DFT-PBEsol run on trigonal AsHgSb (P3m1) (remark: without LO-TO splitting) finished: highest zone-center phonon frequency = 174 cm-1
PET-OMat-S (machine-learned potential) run on rhombohedral lithium niobate (R3c), +0.5% biaxial strain in the (11-20) plane (remark: without LO-TO splitting) finished: highest zone-center phonon frequency = 849 cm-1; vs observed: unstrained LiNbO3 (R-3): highest zone-centre phonon = 738 cm⁻¹ (powder, Raman scattering)
rev-vdW-DF2 run on BSe (R-3m) (remark: without LO-TO splitting) finished: highest zone-center phonon frequency = 1027 cm-1
HISS run on orthorhombic CaO8SZr2 (Cmmm) (remark: without LO-TO splitting) finished: highest zone-center phonon frequency = 911 cm-1